Simulation summary

crystal, symmetry, case, experiment, functional, result
orthorhombic CdSn₂MgO₄, Imm2, -, -, MACE-MPA-0 (machine-learned potential), volume 17.8 Å³/atom
tetragonal CuInSn₂P₄, I-4, under uniaxial strain of -1.2% in the [001] direction, -, PBE, "energy relative to the unstrained cell 0.746 meV/atom; uniaxial stress, positive in tension -0.788 GPa"
tin monoxide (SnO), -, "atomically thin sheet, uniaxial strain ε_yy = +4%, y in-plane and ⊥ shortest lattice vector", -, HSE06@PBE, ionization energy 6.01 eV
hexagonal GdAu₂, P6/mmm, 3 GPa, -, rSCAN, volume 21.3 Å³/atom
tetragonal Pb₂Hg₃Se₅, I-4m2, -, -, PBEsol, volume 32.5 Å³/atom
orthorhombic Sn₂PO₄Cl, Ama2, +1.6% equibiaxial strain in (001), unstrained Sn2PO4Cl (Ama2): volume = 17.37 Å³/atom (diffraction), PBEsol, volume 17.7 Å³/atom
trigonal ScGa₃O₆, P-3m1, -, -, PBEsol, mean electron mass 0.30 m_e
monoclinic LaYN₂, C2/m, +1.5% [010]/[001] shear strain, -, PET-MAD-S 1.6+D3(BJ) (machine-learned potential), energy relative to the unstrained cell 1.101 meV/atom; shear stress 1.411 GPa